{"formula": "MoSSe", "sg": "P6_3mc", "xc": "AM05", "calculated smallest direct gap [eV]": 1.601}
{"formula": "(0001)-oriented beta-Si3N4 surface", "sg": "P6_3/m", "case": "film thickness 5.8 Å", "measured": "bulk Si3N4 (cubic spinel, Fd-3m): band gap 4.8 eV (powder, soft X-ray absorption and emission spectroscopy)", "xc": "HSE", "calculated smallest direct gap [eV]": 3.662}